Calculated properties

Compound  Symmetry  Case  Method  Remark  Result  measured
Y₂Fe₂CSn₂  No. 12  (010) slab, 8.1 Å thick  DFT (r2SCAN)  -  N(E) within ~0.2 eV of E_F 0.542 states/eV per atom; near-E_F spin polarization 10.41 %; maximum local spin moment 2.424 μ_B  -
α-triniobium octabromide  -  two-dimensional crystal, 2L  r2SCAN+D3(BJ)-ATM  -  workfunction 4.56 eV  -
B-vanadia  No. 15  carbon atom occupying an oxygen lattice site (C(O)) (site 1 of 3), doped with 10% carbon  WC  -  total spin moment m_s of the cell 1.934 μ_B; maximum local spin moment 0.389 μ_B  -
ScZrSi  No. 129  (100) slab, 16.0 Å thick  DFT (r2SCAN)  -  surface formation energy 1.64 J/m^2  -
ordered TiBr₂I₀.₅Cl₀.₅  No. 6  -  r2SCAN+D3(BJ)  -  average volume per atom 29.2 A^3/atom  -
ScTi₂PtN  No. 140  -  hybrid DFT (HSE06)  -  theoretical electronic band gap 0.00 eV  -
BaCuAs  No. 109  phosphorus atom occupying an arsenic lattice site (PAs), substituted fraction x = 1/10  DFT (r2SCAN)  -  a 4.456 Å; lattice parameter c 14.94 Å; average of the 3 shortest interatomic distances from the doping site 2.412 Å; volume change per atom -0.657 %  -
LaPd₂Sb₂  No. 67  calcium atom occupying a lanthanum lattice site (CaLa), substituted fraction x = 1/6  rev-vdW-DF2  doubtful: it includes the strain energy of another functional's geometry  substitutional energy 0.91 eV  -
Ga₂B₄As₃Sb₃  No. 156  neutral arsenic antisite on the boron site (AsB) (site 2 of 4), 36 atoms per supercell  hybrid DFT (HSE06)  doubtful  total spin moment m_s of the cell 0.000 μ_B  -
HfTi₂SiC₄  No. 156  (112̄0) slab, 8.4 Å thick  DFT (PBEsol)  -  surface formation energy 1.93 J/m^2  -
MgMnTe₂  No. 115  -  DFT (r2SCAN)  not the ground state  total magnetic moment per atom 1.25 μ_B/atom  -
Sr₉LaPd₄In₂  No. 1  close dopant pair  r2SCAN+SOC  -  N(E) within ~0.4 eV of E_F 0.591 states/eV per atom  -
La₆AgAuO₁₂  No. 12  -  SCAN+rVV10  doubtful: it includes the strain energy of another functional's geometry  formation enthalpy -3.05 eV per atom  -
AgSbGa2S5  P3m1  -  rev-vdW-DF2  -  a 3.818 Å; lattice parameter c 15.71 Å; density 4.433 g/cm³; average nearest-neighbor distance 2.407 Å; average layer-to-layer distance 15.71 Å  -
Ge₂SbSe₃  No. 2  arsenic atom occupying a germanium lattice site (AsGe) (3-fold site), substituted fraction x = 1/12  r2SCAN+rVV10  -  N(E) within ~0.4 eV of E_F 0.195 states/eV per atom  -
scrutinyite-type stannic oxide  -  silver atom occupying a tin lattice site (AgSn), substituted fraction x = 1/8  RS-DDH  -  theoretical max. energy gap near E_F 2.109 eV; theoretical energy gap between occupied and unoccupied states 2.109 eV; total spin moment m_s of the cell 1 μ_B; maximum local spin moment 0.355 μ_B  SnO2 (Pbcn): band gap 3.74 eV (film, optical transmission)
LaMnTiGe₂  No. 119  (100) slab, 8.1 Å thick  PBEsol+DMFT  -  theoretical electronic band gap 0.00 eV  -
Sr₃Pd₆Sn₃As₂P  No. 42  -  DFT (r2SCAN)  -  formation enthalpy -0.80 eV per atom  -
In2Al2PAs3  Amm2  Ge substituting for As (site 1 of 2), 1 in 12  DFT (PBEsol)  -  theoretical max. energy gap near E_F 0.575 eV; theoretical energy gap between occupied and unoccupied states 0.000 eV  -
VWAsP  No. 31  (010) slab, 11.4 Å thick  DFT (PBEsol)  -  workfunction 4.83 eV  -
cristobalite-like germanium diselenide  No. 122  magnesium atom occupying a germanium lattice site (MgGe), doped with 25% magnesium  DFT (PBEsol)  -  average of the 4 shortest interatomic distances from the doping site 2.737 Å; volume change per atom -0.495 %  -
GeSi7  P-4m2  neutral Ge-on-Si antisite (site 1 of 4), 64-atom cell  DFT (r2SCAN)  -  average outward displacement of the defect's nearest neighbors 0.034 Å; largest displacement of a host atom 0.034 Å  -
Mo₅Ge₃C  No. 193  -  HISS  -  N(E) within ~0.4 eV of E_F 0.476 states/eV per atom  -
ScAuIn  No. 189  (101̄0) slab, 11.0 Å thick  DFT (PBEsol)  -  theoretical electronic band gap 0.00 eV  -